Simulation summary

HSE12s predicts that a (010) slab of monoclinic CoZr₂Ge₂ (#12) (film thickness 7.9 Å) has a density of states within about 0.2 eV of the Fermi energy of 0.558 states/eV per atom.

DFT-PBEsol predicts that a (110) slab of tetragonal Al₅FeRu₄ (#123) (film thickness 4.2 Å) has a mean NN distance of 2.508 Å, a geometric slab thickness excluding atomic radii of 2.307 Å and a minimum interatomic distance of 2.441 Å.

rVV10 predicts that a neutral Se vacancy (site 1 of 4) in VMo2NbSe8 (P-6m2) (36-atom cell, from the pure elements) has a formation enthalpy of 2.85 eV.

DFT-PBEsol predicts that a neutral Y-on-Co antisite (site 5 of 5) in YZr2Co9 (R3m) (36-atom cell) has a density of states within about 0.4 eV of the Fermi energy of 1.393 states/eV per atom, a near-E_F spin polarization of -18.85 %, a total magnetic moment per cell of 9.982 Bohr magnetons and a highest spin moment of any atom of 0.861 Bohr magnetons.

DFT-r2SCAN predicts that monoclinic Ga₂TiF₈ (#12) has a harmonic mean of the directional hole effective masses of 1.256 m_0.

DFT-PBEsol gives a Fe atom occupying a Rh lattice site (FeRh) in rhombohedral Al₃RhHf₂ (#166) (site fraction 1/4) an energy of substitution of 1.45 eV.

DFT-HSE06 gives a Ni atom occupying a Zn lattice site (NiZn) (site 2 of 3) in 6H-ZnS (#186) (site fraction 1/18) a total magnetic moment per cell of 2 Bohr magnetons and a highest spin moment of any atom of 1.538 Bohr magnetons.

DFT-r2SCAN predicts that a neutral missing Cd atom (VCd) (site 4 of 5) in monoclinic ordered Cd₀.₆₂₅Zn₀.₃₇₅Se (#8) (32-site supercell) has an average outward relaxation of the first-neighbor shell around the defect of -0.206 Å and a maximum host-atom displacement Δr_max of 0.250 Å.

DFT (LDA) gives monoclinic ordered NiS₀.₅Se₁.₅ (#12) a density of states within about 0.4 eV of the Fermi energy of 0.482 states/eV per atom.

DFT-r2SCAN gives AlB2-type CrB₂ a lattice constant a of 2.980 Å and a c of 3.054 Å. Experimentally, CrB2 (P6/mmm) has a = 2.971, c = 3.068 Å (powder, 300 K, X-ray diffraction).

rVV10 gives a sheet of monoclinic TiHf₂Te₆ (#12) (layer count 2) a work function φ of 4.96 eV.

BEEF-vdW predicts that the (100) surface of ZrTi4Ir (C2/m) (8.1 Å film) has a density of states within about 0.2 eV of the Fermi energy of 1.431 states/eV per atom.

DFT-HSE06 gives a (111) slab of cubic MnCs₂Br₆ (#225) (film thickness 12.2 Å) a γ_surf of 0.06 J/m².

SevenNet-l3i5 (machine-learned potential) gives hexagonal Mo₆ZrP₄ (#187) a bulk modulus K of 218 GPa.

DFT-PBEsol gives trigonal NbTaN (#164) (remark: without LO-TO splitting) a maximum zone-center phonon frequency (no LO-TO splitting) of 579 cm⁻¹.

DFT-HSE06 predicts that a (110) slab of tetragonal Nb₅Ta₂ (#139) (film thickness 4.6 Å) has a work function φ of 4.55 eV.

r2SCAN+rVV10 predicts that a Co atom occupying a Ti lattice site (CoTi) in cubic Laves phase Cr₂Ti (site fraction 1/8) has an energy of substitution of 1.71 eV.

DFT-r2SCAN gives CeFe4As12 (Im-3) a theoretical largest spacing between adjacent energy levels near the Fermi level of 0.288 eV and a theoretical gap between the highest occupied and lowest unoccupied levels of 0.288 eV. As measured, it has a band gap of 0.01 eV (filled skutterudite, polycrystal, resistivity).

MVS predicts that a (110) film of MgLaYAl (about 8 Å thick) has a work function φ of 3.69 eV.

OFR2 gives a (100) slab of tetragonal Al₃Co (#136) (film thickness 9.3 Å) a density of states within about 0.2 eV of the Fermi energy of 0.515 states/eV per atom.

DFT (LDA) gives a (110) slab of tetragonal BiRuSc₂ (#123) (film thickness 6.9 Å) (remark: doubtful: it includes the strain energy of another functional's geometry) a γ_surf of 1.39 J/m².

GAM predicts that a neutral missing Sn atom (VSn) (10-fold site) in trigonal Sn₅NiY₃ (#157) (27-atom supercell, elemental reference states) (remark: doubtful: it includes the strain energy of another functional's geometry) has a formation enthalpy of 1.93 eV.

r2SCAN+D3(BJ) predicts that Ru substituting for Nb in 2H-NbS2 (P63/mmc) (1 in 8) has an energy of substitution of 1.20 eV.

PET-OMat-S (machine-learned potential) predicts that a Pt atom occupying a Ni lattice site (PtNi) in tetragonal Ga₅Ni (#140) (site fraction 1/4) has an energy of substitution of -0.79 eV.